CaCdO2 in P4/mmm, +3.6% biaxial strain in the (001) plane
functional: LAK
remark: doubtful
strain energy: 24.98 meV/atom
average of the two in-plane principal stresses (tension taken as positive): 7.212 GPa

TiMoN in I4_1md
functional: SevenNet-l3i5 (machine-learned potential)
Voigt–Reuss–Hill shear modulus: 89.38 GPa
E_Hill: 236.7 GPa
elastic stiffness constant C11: 437.7 GPa
elastic stiffness constant C12: 152.1 GPa
elastic stiffness constant C13: 143.1 GPa
elastic stiffness constant C33: 301.6 GPa

BaSrSnTiO6 in Pmmm
functional: r2SCAN
directionally averaged hole effective mass (harmonic mean): 1.197 m₀

Li8SiGeO8 in Amm2, under uniaxial strain of -0.8% in the [010] direction
functional: GLLB-SC
theoretical Eg^dir: 8.015 eV

CsCl-type CuSc
functional: PET-OMAD-S (machine-learned potential)
Voigt–Reuss–Hill shear modulus: 40.73 GPa
E_Hill: 106.2 GPa
elastic stiffness constant C11: 126.0 GPa
elastic stiffness constant C12: 72.51 GPa
elastic stiffness constant C44: 53.98 GPa
Poisson's ratio (Voigt–Reuss–Hill average): 0.304

CuScO2 in P-6m2, at 5 GPa
functional: PET-OMat-S+D3(BJ) (machine-learned potential)
volume: 11.8 Å^3/atom
experiment: CuScO2 (P63/mmc) at ambient pressure: volume 12.79 Å³/atom (300 K, diffraction)

In6P5Sb in Cm, under uniaxial strain of -0.5% in the [100] direction
functional: PBEsol+D3(BJ)
theoretical Eg: 0.00 eV
experiment: In6P5Sb (alloy, F-43m): band gap 1.03 eV (film, 10 K, fit to optical absorption spectrum)

ThCr2Si2-type LaCo2P2, antiferromagnetic order between adjacent (100) planes
functional: PBEsol
volume: 15.5 Å^3/atom

Ge3Si in P3m1
functional: LDA
unit-cell edge length a: 3.929 Å
lattice parameter c: 12.90 Å
ρ_calc: 4.736 g/cm^3
⟨dNN⟩: 2.403 Å

CaSc2HfO6 in P4/mmm
functional: PBEsol
CBM effective mass: 0.57 m₀

VNiSi in F-43m
functional: SevenNet-l3i5 (machine-learned potential)
B0: 265 GPa

Ba2LaNbO6 in Fm-3m
functional: RPBE
wavenumber of the lowest-lying optical phonon at the Brillouin zone centre (negative if imaginary): -127.5 cm-1